DFT results

DFT (r2SCAN) predicts that monoclinic Cu2HgGeTeS3 (space group Cm, No. 8) has an atomic volume of 22 Å³/atom. SCAN predicts that trigonal BeZn2Te3 (space group P3m1, No. 156) (remark: doubtful: it includes the strain energy of another functional's geometry) has a heat of formation of -0.4 eV/atom. DFT-PBEsol predicts that a (11-20) slab of trigonal ZnBi2O6 (space group P-31m, No. 162) (d_slab = 10.9 Å) has an ionisation energy of 7.7 eV. DFT-PBEsol predicts that the point defect Cu_Ag in hexagonal Ba4MgAg2 (space group P6_3/mmc, No. 194) (sublattice concentration 1/12) has a DOS within ~0.4 eV of EF of 0.943 states/eV per atom. DFT (r2SCAN) gives SrCeN2 (space group R-3m) an atomic volume of 17 Å³/atom. As measured, SrCeN2 (R-3m) has a volume of 17.00 Å³/atom (diffraction). DFT-PBEsol predicts that Mg substituting for Al (next to 8 Al and 4 Ti) in TiAl2 (space group I41/amd) (1 in 16) has a DOS within ~0.4 eV of EF of 0.470 states/eV per atom. SevenNet-l3i5 (machine-learned potential) gives Zn substituting for Co in NbCoB2 (space group Pnma) (1 in 8) a ΔE_sub of 1.4 eV. hybrid DFT (HSE06) predicts that trigonal SrPtWO6 (space group P312, No. 149) has a unit-cell parameter a of 5.229 Å, a unit-cell parameter c of 5.351 Å, a mass density of 7.372 g cm⁻³, an avg. NN distance rNN of 1.996 Å and a shortest nearest-neighbor distance of 1.917 Å. MACE-MPA-0 (machine-learned potential) gives tetragonal RhAl4Ge (space group I4_1/amd, No. 141) a C44 of 40.13 GPa, a ν_VRH of 0.329, a polycrystalline P-wave velocity of 5.551 km s⁻¹, a vt (polycrystal) of 2.805 km s⁻¹ and an elastic Debye temperature θD of 358.4 K. TASK predicts that AgHg2BSe4 (space group I-4) has a CBM effective mass of 0.06 mₑ. hybrid DFT (HSE06) predicts that the point defect Co_Ir (site 1 of 3) in orthorhombic Ca2Ir4InGe3 (space group C222, No. 21) (sublattice concentration 1/12) has a ΔE_sub of 1.4 eV. hybrid DFT (HSE06) predicts that the point defect W_Ta in orthorhombic TiTaRuCo (space group Pmmm, No. 47) (sublattice concentration 1/8) (remark: doubtful: it includes the strain energy of another functional's geometry) has a ΔE_sub of 1.3 eV.